First-principles data

PBE predicts that Fe2Mo3O8 (P63mc) has a spin moment of iron of 3.33 μ_B and a spin moment of molybdenum of 0.07 μ_B. When Fe2Mo3O8 (P63mc) is measured, the ordered moment is 4.61 μB (hexagonal polar, for Fe, 1.7 K, neutron powder diffraction).